First-principles data

| crystal | symmetry | system | theory | remark | volume [Å^3/atom] | measured |
|---|---|---|---|---|---|---|
| rhombohedral Cd<sub>5</sub>Zn<sub>2</sub>Se<sub>2</sub>Te<sub>5</sub> | R3m, no. 160 | - | SevenNet-0 (machine-learned potential) | - | 32 | - |
| HfZrTiSe6 | P312 | - | HSE06+D3 | - | 25 | - |
| Fe3Pt2Pd3 | P-4m2 | +3% biaxial strain in the (001) plane | MACE-MPA-0 (machine-learned potential) | - | 15 | - |
| cubic GdPd<sub>3</sub>B | Pm-3m, no. 221 | - | MACE-MPA-0 (machine-learned potential) | - | 16 | volume 14.25 Å³/atom (diffraction) |
| triclinic Hg<sub>2</sub>Zn<sub>3</sub>Se<sub>2</sub>STe<sub>2</sub> | P1, no. 1 | Cm ordered phase, 54% dissimilar pairs | Stillinger-Weber (force field) | - | 26 | - |
| NaHfPO5 | C2/c | - | HSE06 | doubtful: two programs disagree under PBEsol | 13 | - |
| orthorhombic K<sub>2</sub>Li<sub>4</sub>SbAs | Pmm2, no. 25 | (001) plane strained biaxially by +2.25% | HSE06 | - | 26 | - |
| monoclinic CrAsS<sub>4</sub> | C2/m, no. 12 | initial space group C2/m, form 2 | rVV10 | - | 19 | - |
| InGaB4 | Immm | - | MACE-MPA-0 (machine-learned potential) | doubtful: it relaxed to a cell whose proportions differ from the given one's by over 8% | 11 | - |
| C16H4I4Sb4 | P-1 | at 1.5 GPa | rVV10 | - | 17 | - |
| tetragonal Pd<sub>5</sub>Ag<sub>2</sub>Te | I4mm, no. 107 | - | PBEsol | - | 16 | - |
| monoclinic TiNbAl<sub>6</sub> | C2/m, no. 12 | - | r²SCAN | - | 16 | - |
| tetragonal CdBe<sub>2</sub>HgTe<sub>4</sub> | I-42m, no. 121 | - | PET-OMat-S (machine-learned potential) | - | 29 | - |
| Sc4PSeS2 | P2/m | - | PBEsol | - | 18 | - |
| triclinic C<sub>2</sub>H<sub>5</sub>N<sub>11</sub>O<sub>2</sub> | P-1, no. 2 | at 3 GPa | HSE06+D3 | - | 9 | C2H5N11O2 (P-1) at ambient pressure: volume 10.44 Å³/atom (153 K, diffraction) |
| trigonal RhCu | P3m1, no. 156 | at 2 GPa | PBEsol | - | 13 | - |
| monoclinic TaTiNb<sub>16</sub> | C2/m, no. 12 | - | r²SCAN | - | 18 | - |
| triclinic MnCoPd<sub>2</sub>Ni<sub>8</sub> | P-1, no. 2 | (001) plane strained biaxially by +0.8% | PBEsol | - | 11 | - |
| KNbO3 | Pm-3m | at 12 GPa | PET-MAD-S 1.6+D3(BJ) (machine-learned potential) | - | 12 | KNbO3 (P4mm) at ambient pressure: volume 12.98 Å³/atom (diffraction) |
| GdAu6Si2 | P4/mmm | - | SevenNet-l3i5 (machine-learned potential) | - | 19 | - |
| TaCo6Ti5 | Cmmm | at 20 GPa | EAM (force field) | doubtful: it relaxed to a cell whose proportions differ from the given one's by over 8% | 13 | - |
| tetragonal InAl<sub>4</sub>N<sub>2</sub>P<sub>3</sub> | I-4m2, no. 119 | - | PBEsol | - | 16 | - |
| cubic TiNi<sub>4</sub>Au | F-43m, no. 216 | at 10 GPa | r²SCAN | - | 12 | - |
| orthorhombic Ba<sub>7</sub>Al<sub>3</sub>O<sub>2</sub> | Cmmm, no. 65 | - | HSE06 | - | 33 | - |
| orthorhombic NiPd<sub>4</sub>In | Cmmm, no. 65 | at 1.5 GPa | PBEsol | - | 14 | - |
| chalcopyrite CdSnAs<sub>2</sub> | I-42d, no. 122 | (001) plane strained biaxially by -1.5% | r²SCAN | - | 28 | - |
| orthorhombic CaCu<sub>3</sub>PdZn<sub>2</sub> | Fmm2, no. 42 | (001) plane strained biaxially by -1.6% | PBEsol | - | 15 | - |
| MgLa2NiIn | P4/mmm | - | r²SCAN | - | 28 | - |
| BeAg2SnTe3S | P1 | - | HSE06 | - | 28 | - |
| monoclinic Zr<sub>3</sub>Ir<sub>2</sub>Si<sub>4</sub> | C2/m, no. 12 | - | PBEsol | - | 16 | - |
| monoclinic Zr<sub>2</sub>TiPtS<sub>8</sub> | P2/m, no. 10 | +2.4% [010] uniaxial strain | rev-vdW-DF2 | - | 21 | - |
| tetragonal TiNbO<sub>4</sub> | I-4m2, no. 119 | - | PBEsol | - | 12 | - |